K2SnCl6 (potassium tin chloride) (Fm-3m), at 1 GPa | DFT (PBEsol) | cell length a: 9.742 Å | volumetric mass density: 2.942 g/cm³ | average nearest-neighbor distance: 2.654 Å | average Sn-site bond length (6 nearest neighbors): 2.429 Å [measured: K2SnCl6 (K2PtCl6 type (J1_1), Fm-3m) at ambient pressure: a = 9.99 Å; K2SnCl6 (cubic, Fm-3m) at ambient pressure: density 2.71 g/cm³]
TaMoS2Se2 (P-6m2), +1.5% [1-100] uniaxial strain | PBE+D3(BJ) | cell length a: 3.324 Å | c-axis lattice parameter: 12.29 Å | volumetric mass density: 7.115 g/cm³ | average nearest-neighbor distance: 2.496 Å | shortest Mo–X distance (X in the first shell): 2.528 Å | longest Mo bond length in the first coordination shell: 2.540 Å
ordered CaMg1.75Zn0.25 (Amm2), -1% (001) biaxial strain | DFT (PBEsol) (remark: doubtful) | elastic strain energy: 1.251 meV per atom
HfO2 (P42/nmc) | DFT-LDA | cell volume per atom: 10.6 Å3/atom [measured: HfO2 (P21/c): volume 11.53 Å³/atom (diffraction)]
HfMoP2 (Imm2), -3.6% uniaxial strain along [100] | optB88-vdW (remark: doubtful: it includes the strain energy of another functional's geometry) | elastic strain energy: 17.28 meV per atom
Sn2HfSiO8 (R3m) | DFT (PBEsol) | theoretical min. direct gap: 2.852 eV
VMoS2Se2 (P-6m2) | r2SCAN+rVV10 | net magnetic moment μ: 0.17 μ_B/atom
Ga2AlPAs2 (C2), +2.25% biaxial strain in the (001) plane, other dimensions held | WC | theoretical min. direct gap: 0.954 eV
WMoSSe3 (P3m1) | GLLB-SC | effective mass of electrons: 0.51 m0
TaRuSi (tantalum ruthenium silicide) (Ima2), +1% (001) biaxial strain | SevenNet-0 (machine-learned potential) | elastic strain energy: 1.881 meV per atom | mean in-plane stress (negative in compression): 2.013 GPa
Cd3SSeTe (P3m1) | Stillinger-Weber (force field) | elastic tensor component C44: 26.46 GPa | Hill-averaged Poisson ratio: 0.268 | longitudinal wave speed cL in a polycrystal: 3.946 km/s | S-wave velocity of the polycrystalline material: 2.222 km/s | Debye temperature (elastic): 240.6 K
Pb2TiNbO6 (lead titanium niobium oxide) (P4/mmm) | SevenNet-l3i5 (machine-learned potential) (remark: without LO-TO splitting) | highest Γ-point phonon frequency: 547 cm⁻¹
RuCo3Si4 (ruthenium cobalt silicide) (R3), applied [1-100]–[0001] shear of +1.8% | DFT (PBEsol) | average nearest-neighbor distance: 2.306 Å | shortest Co–X distance (X in the first shell): 2.281 Å | longest Co bond length in the first coordination shell: 2.809 Å
Ge3C5 (Cm), at 1.5 GPa | TASK | theoretical min. direct gap: 0.178 eV
CaNiV3O8 (R-3m) | PBE+U | net magnetic moment μ: 0.39 μ_B/atom
HfZrO4 (P-4m2), +2.4% biaxial strain in the (100) plane | HSE06@PBE | theoretical bandgap energy: 6.25 eV
In8P3As5 (Pm), Pm order with 46% unlike pairs | DFT (PBEsol) | total energy with respect to the Amm2 configuration with 42% unlike-atom pairs: -0.513 meV per atom
NiO (nickel oxide) (R-3m), -1.5% (0001) biaxial strain | DFT (PBE) | max. atomic spin moment ms: 1.333 μ_B | elastic strain energy: 3.310 meV per atom | mean in-plane stress (negative in compression): -3.613 GPa [measured: unstrained NiO (NaCl type, rhombohedrally distorted, R-3m): ordered moment 1.8 μB (for Ni)]
ordered Ca0.5Sr0.5O2 (I422), +1.5% [001] uniaxial strain | r2SCAN meta-GGA | lowest q = 0 optical phonon frequency ν_opt (minus sign if imaginary): 170.9 cm⁻¹
InAlO3 (indium aluminum oxide) (P63/mmc), +1% (0001) biaxial strain | DFT (PBEsol) (remark: without LO-TO splitting) | highest Γ-point phonon frequency: 766 cm⁻¹
CaGaGeH (P3m1), +1% (0001) biaxial strain | DFT (PBE) | cell length a: 4.197 Å | c-axis lattice parameter: 4.764 Å | volumetric mass density: 4.192 g/cm³ | shortest Ca–X distance (X in the first shell): 2.445 Å | longest Ca bond length in the first coordination shell: 2.445 Å | strain perpendicular to the (0001) plane: -0.594 % [measured: unstrained CaGaGeH (P3m1): a = 4.151, c = 4.8 Å (diffraction)]
VMoSi2 (vanadium molybdenum silicide) (Pmmm) | DFT (PBE) | S-wave velocity of the polycrystalline material: 3.637 km/s | Debye temperature (elastic): 505.6 K
Zr3Ge3N8 (C2) | GLLB-SC | effective mass of electrons: 0.78 m0
ZnAl2 (P-3m1), -3% biaxial strain in the (0001) plane | DFT (PBEsol) (remark: doubtful: the k-mesh, or the interpolation on it, may be too coarse) | lowest q = 0 optical phonon frequency ν_opt (minus sign if imaginary): 94.76 cm⁻¹